Calculations on ZrCl$_4$ (P2/c) (at p = 6 GPa) with GLLB-SC yield a CBM effective mass of 1.21 m_e.
With HSE06@PBE, we obtain for ZrGeO4 (P2/c) a calculated direct gap E$_g$,dir of 5.244 eV.
With PBEsol, we obtain for ZnCdSrAs$_2$ (P3m1) (+1% isotropic strain within the (0001) plane) a strain perpendicular to the (0001) plane of -0.736 %.
With PET-OMAD-S (machine-learned potential), we obtain for PtCs$_2$Ge$_2$ (P$\bar{3}$m1) a volume per atom of 43.8 Å^3/atom.
Calculations on γ-CuI (F-43m) (at 4 GPa) with PET-OMAD-S+D3(BJ) (machine-learned potential) yield a volume per atom of 23.9 Å^3/atom. In the lab, CuI (F-43m) at ambient pressure shows a volume of 27.74 Å³/atom (diffraction).
With revPBE, we obtain for TiTaV$_2$C$_4$ (C2/m) a DOS within ~0.2 eV of E$_F$ of 0.435 states/eV per atom.
Calculations on a 2D sheet of GeSe (in-plane strain: +1.5%, biaxial) with HSE06 yield an electron affinity χ of 3.34 eV.
With HSE06@PBE, we obtain for Sn2Ge2SeTe3 (Cm) a calculated direct gap E$_g$,dir of 0.700 eV.